Crystal  Space group  Case  Method  Remark  Result  experimental value
CaZrPb2O6  F-43m  on the lattice of CaTiPb2O6  revM11  -  calculated electronic band gap 9.86 eV  -
orthorhombic SnIn5Ru6  No. 65  -  PBEsol  -  DOS within ~0.4 eV of E_F 0.975 states/eV per atom  -
cubic FeNaRb2Br6  No. 225  -  HSE06  not the ground state  volume 32.3 Å³/atom  -
monoclinic Ni9Nb4Ti2  No. 12  -  HSE12s  doubtful: it includes the strain energy of another functional's geometry  total energy with respect to the Cm-ordered phase 4.416 meV/atom  -
tetragonal Ag3Mn  No. 123  -  r2SCAN  doubtful: it includes the strain energy of another functional's geometry  formation energy 0.06 eV atom⁻¹  -
monoclinic copper zinc silicon sulfide  No. 7  biaxially strained by -3% in the (001) plane  MACE-MPA-0 (machine-learned potential)  -  strain energy per atom 13.80 meV/atom; average in-plane stress (σ_xx + σ_yy)/2 (tensile > 0) -3.956 GPa  -
tetragonal FeRh4La2As3  No. 115  -  revTPSS  doubtful: it includes the strain energy of another functional's geometry  formation energy -0.84 eV atom⁻¹  -
monoclinic Sn5Au6  No. 15  -  PBEsol  -  average distance from the Au site to the atoms in its nearest-neighbour shell 2.910 Å  -
cubic K9NTe3  No. 221  -  PET-MAD-S 1.6 (machine-learned potential)  -  v_L (polycrystal) 3.219 km s⁻¹; polycrystalline shear wave velocity 1.736 km s⁻¹; elastic Debye temperature θ_D 173.6 K  -
La4Al3Cd  C2/m  -  PET-OMAD-S (machine-learned potential)  -  K_0 54 GPa  -
rocksalt yttrium nitride  No. 225  biaxially strained by -1.6% in the (110) plane  PBEsol  -  volume 14.0 Å³/atom  unstrained YN (Fm-3m): volume = 14.65 Å³/atom (diffraction)
triclinic silver indium selenide  No. 1  -  HSE06  doubtful: it includes the strain energy of another functional's geometry  formation energy -0.49 eV atom⁻¹  AgInSe2 (I-42d): formation enthalpy = -241.8 kJ/mol
triclinic Ta2NiCl12  No. 2  -  r2SCAN  -  largest on-site spin moment 1.608 Bohr magnetons  -
orthorhombic CuAgCo4  No. 38  -  WC  -  calculated electronic band gap 0.00 eV  -
monoclinic BiScNa2Se2S2  No. 10  -  HSE06  -  formation energy -1.30 eV atom⁻¹  -
Hf2PdAs4  P-4m2  -  HSE06  doubtful: it includes the strain energy of another functional's geometry  formation energy -0.83 eV atom⁻¹  -
monoclinic InGeBi  No. 8  -  PBEsol  -  length of lattice vector a 6.564 Å; cell parameter along the b axis 5.750 Å; cell parameter along the c axis 8.413 Å; density ρ 8.548 g cm⁻³; mean nearest-neighbor separation 2.840 Å; angle between the a and c axes of the conventional cell 104.1 degrees  -
monoclinic NbTa3O10  No. 8  -  DD-PBE0  -  calculated minimum vertical band gap 3.388 eV  -
cubic lutetium dodecaboride  No. 225  -  r2SCAN  -  formation energy -0.26 eV atom⁻¹  -
tetragonal GaLuH4F2  No. 139  -  HSE06  -  CBM effective mass 0.36 m_0  -
monoclinic Al2In3PSb4  No. 5  biaxially strained by +3% in the (001) plane  PBEsol  doubtful: the gap is so narrow that the bands may be crossed or inverted  calculated electronic band gap 0.12 eV  -
C6H6N2O2Te  P-1  at 0.5 GPa  rVV10  without LO-TO splitting  highest optical phonon frequency at Γ 3331 cm^-1  -
cubic GaIr2Sc  No. 225  -  optB86b-vdW  -  volume 15.1 Å³/atom  -
orthorhombic NiCuSbS3  No. 19  biaxially strained by -0.5% in the (001) plane  r2SCAN  -  length of lattice vector a 4.875 Å; cell parameter along the b axis 7.399 Å; cell parameter along the c axis 12.38 Å; density ρ 5.061 g cm⁻³; mean nearest-neighbor separation 2.274 Å; shortest Cu–neighbor distance in the first coordination shell 2.259 Å  NiCuSbS3 (P212121): a = 4.9, b = 7.422, c = 12.508 Å (X-ray diffraction, on the paper's own axes); unstrained NiCuSbS3 (lapieite, P212121): density = 4.97 g/cm³
tetragonal SnSrSe2  No. 123  -  MACE-MPA-0 (machine-learned potential)  -  K_0 44 GPa  -
VCo6Ge  P4/mmm  -1.5% biaxial strain in the (001) plane  TASK  doubtful  DOS within ~0.2 eV of E_F 1.093 states/eV per atom; electron spin polarization in an energy window around E_F -68.28 %; largest on-site spin moment 1.696 Bohr magnetons  -
hexagonal niobium diboride  No. 194  lattice parameters set to WB2 values  PET-OMAD-S (machine-learned potential)  -  arithmetic mean of the Voigt and Reuss shear moduli 236.5 GPa; modulus of elasticity (Hill average) 574.5 GPa; elastic stiffness c11 593.4 GPa; elastic stiffness c12 143.1 GPa; elastic stiffness c13 203.4 GPa; elastic stiffness c33 773.2 GPa  unstrained NbB2 (P6/mmm): Young's modulus = 630 GPa
tetragonal RuMn4Hf5  No. 123  -  HISS  doubtful: it relaxed to a cell whose proportions differ from the given one's by over 8%  volume 18.0 Å³/atom  -
Ga3B3N4As2  Amm2  -  r²SCAN+rVV10  -  formation energy -0.05 eV atom⁻¹  -
Fe7Co  I4/mmm  -  EAM (force field)  -  elastic stiffness c44 120.3 GPa; Poisson's ratio (Hill) 0.306; v_L (polycrystal) 5.900 km s⁻¹; polycrystalline shear wave velocity 3.122 km s⁻¹; elastic Debye temperature θ_D 458.3 K  -
orthorhombic Al6Co5Ir  No. 65  -  PBEsol  -  DOS within ~0.4 eV of E_F 0.449 states/eV per atom; arithmetic mean of the Voigt and Reuss shear moduli 118.8 GPa; modulus of elasticity (Hill average) 298.0 GPa; Poisson's ratio (Hill) 0.254; v_L (polycrystal) 6.839 km s⁻¹; polycrystalline shear wave velocity 3.929 km s⁻¹  -
hexagonal CrGe2  No. 180  -  HSE06  -  calculated minimum vertical band gap 1.301 eV  -